Simulation summary

Within r2SCAN, CuNi2IO6 (R3, no. 146) (remark: doubtful) is found to have a bulk modulus of 162 GPa.

Within r²SCAN+D3(BJ), C7H6ClNO2 (P-1) (at 1.5 GPa) (remark: doubtful: the cell isn't fully relaxed) is found to have a volume of 9 Å³/atom. In experiments on C7H6ClNO2 (P-1) at ambient pressure, the volume is 10.99 Å³/atom (293 K, diffraction).

Ni2AuTe6 (P-31m, no. 162) was studied in PET-OMat-S (machine-learned potential), where its bulk modulus equals 56 GPa.

Ni2AuIn (P4/mmm, no. 123) was studied in PBEsol, where its density of states within about 0.2 eV of the Fermi level equals 0.323 states/eV per atom, its mean Fermi velocity equals 3.855 10⁵ m/s, its shear modulus (Hill average) equals 67.36 GPa, its Young's modulus (Hill average) equals 178.7 GPa, its elastic constant C11 equals 252.3 GPa and its elastic constant C12 equals 119.8 GPa.

Bi2S2Te (I4/mmm) was studied in r2SCAN, where its density equals 7.251 g/cm³, its mean distance to the nearest neighbour equals 2.935 Å, its lattice constant a equals 4.601 Å, its lattice constant c equals 13.19 Å and its mean distance from the S site to its 4 nearest neighbours equals 2.737 Å.

CsMg3ZnPAs2 (Pmm2, no. 25) ((010)-plane biaxial strain: -1%) was studied in r²SCAN+rVV10, where its hole mass (harmonic mean over directions) equals 0.440 m_e and its median energy of the optical transitions equals 4.410 eV.

Within MACE-MPA-0 (machine-learned potential), Sr4Bi2O (I4mm) (remark: doubtful) is found to have an elastic constant C44 of 20.77 GPa, a Poisson's ratio (Hill average) of 0.236, a longitudinal speed of sound in a polycrystal of 3.580 km/s, a transverse speed of sound in a polycrystal of 2.105 km/s and an elastic Debye temperature of 218.8 K.

Fe3Pt4Ga (Pmmm, no. 47) was studied in HSE06, where its density of states within about 0.2 eV of the Fermi level equals 0.231 states/eV per atom, its spin polarisation near the Fermi level equals -18.14 % and its largest spin moment on one atom equals 3.546 μB.

Within HSE06, Y6As2P3Te (C2/m) (on the lattice of La6As2P3Te) is found to have a computed band gap of 0.0 eV.

PdPtNi2Si4 (P1, no. 1) (P1-ordered, unlike-pair fraction 33%) was studied in BEEF-vdW (remark: doubtful: it includes the strain energy of another functional's geometry), where its energy relative to the Pm order equals -1.675 meV/atom.

Within r2SCAN, Ga3B2SbN3As3 (P31m, no. 157) (at 3 GPa) is found to have a lattice constant a of 6.015 Å, a lattice constant c of 5.557 Å, a density of 5.907 g/cm³, a mean distance to the nearest neighbour of 1.900 Å, a shortest distance from N to its first shell of neighbours of 1.518 Å and a longest distance from N to its first shell of neighbours of 2.297 Å.

Within HISS, NbMoS4 (R3m, no. 160) (shear strain of +4.5% between the [11-20] and [1-100] directions) is found to have a density of states within about 0.2 eV of the Fermi level of 0.356 states/eV per atom.